Calculated properties

Task: estimate the DFT (PBEsol) result for trigonal Ba₃Nb₂TiO₉ in P3̄m1 (at 10 GPa).
Answer: volume 12.5 Å³ per atom

Q: What does MACE-MPA-0 (machine-learned potential) give for hexagonal Zr₄HfSiN₂ in P6̄m2?
A: The volume is 16.8 Å³ per atom.

Q: What does rev-vdW-DF2 give for trigonal VSn₂PtS₈ in P3̄m1 (no spin)?
A: The volume is 20.5 Å³ per atom.

In experiments on VPt3 (Pm-3m), the volume is 14.59 Å³/atom (diffraction).
Task: estimate the hybrid DFT (HSE06) result for hexagonal VPt₃ in P6₃/mmc.
Answer: volume 14.7 Å³ per atom

Task: estimate the DFT (r2SCAN) result for triclinic Li₂SOH₂ in P1 (P1 order with 58% unlike pairs).
Answer: volume 11.3 Å³ per atom

Q: What does DFT (PBEsol) give for orthorhombic GdCoAl₂ in Cmmm?
A: The volume is 18.0 Å³ per atom.

Task: estimate the SevenNet-0 (machine-learned potential) result for monoclinic Y₂WMoSi₂C in Cm.
Answer: volume 17.7 Å³ per atom

Q: What does SevenNet-0 (machine-learned potential) give for monoclinic Ir₂Sn₂SeS in Pc (+2.4% biaxial strain in the (010) plane)?
A: The volume is 20.4 Å³ per atom.